Computed values

formula	symmetry	system	method	result	expt.
Sc2ZrN3	I4/mmm	-	r2SCAN	average volume per atom 11.6 Å3/atom	-
Ti5Hg2C3	R-3m	-	r2SCAN	magnetic moment 0.00 μB per atom	-
ScNi2Ge	Fm-3m	(1 1 0) face	the study of adsorption in HSE06+D4 (starting from r2SCAN's structures)	E_ads(O) from HSE06+D4 -2.01 eV	-
Sc4InTe6	Cmcm	-	r2SCAN+rVV10	magnetic moment 0.00 μB per atom	-
Ti5NbO12	C2/m	-	r2SCAN, quasi-harmonic to first order	mean linear thermal expansion coefficient at 300 K from r2SCAN 9.7 ppm/K; linear thermal expansivity α averaged from 300 K to 1000 K using the r2SCAN meta-GGA 11.1 ppm/K; r2SCAN Grüneisen parameter γ at 300 K 2.13; thermal pressure coefficient αK_T at 300 K calculated with r²SCAN 6.39 MPa/K; α_a (300 K, r2SCAN) 10.6 ppm/K; coefficient of thermal expansion α_b in the b direction at 300 K calculated with r2SCAN 7.8 ppm/K	-
MgNb2B6	P6/mmm	-	r2SCAN	density 5.53 g/cm^3; E_hull (compound itself excluded from the hull) -35 meV atom⁻¹; cohesive energy 6.38 eV per atom; total density of states (TDOS) at E_F 0.16 per eV per atom	-
Th2CN	R-3m	(10-17) face	r2SCAN	WF 2.22 eV	-
CsMgCl3	P63/mmc	(11-20) surface	r2SCAN+rVV10	E_surf 0.28 J/m²	-
Mg3Se2S	P-3m1	-	r2SCAN	magnetic moment 0.00 μB per atom	-
Co2PdPt3	P4/mmm	-	r2SCAN	K_0 230 GPa	-
Sr23CoNb4O32	Cm	-	r2SCAN	density 4.75 g/cm^3; E_hull (compound itself excluded from the hull) 101 meV atom⁻¹; cohesive energy 5.61 eV per atom	-
Mg3CdTe4	P-4m2	(1 0 0) face, atoms: as cut	r2SCAN+rVV10	ionisation potential from a semi-local functional 5.20 eV; electron affinity E_ea calculated with a semilocal XC functional 2.75 eV	-
HfOS	P4/nmm	-	a fit to the RPA's screening (on r2SCAN's bands)	reciprocal screening length 1.47 Å⁻¹	-
Zr4Pd2N	Fd-3m	(1 0 0) face	r2SCAN	E_surf 2.06 J/m²	-
beta-PbO	Pbcm	-	vdW-DF-cx	average volume per atom 19.0 Å3/atom	volume 19.30 Å³/atom (diffraction)
CuAgAu2	P4/mmm	-	r2SCAN	K_0 140 GPa	-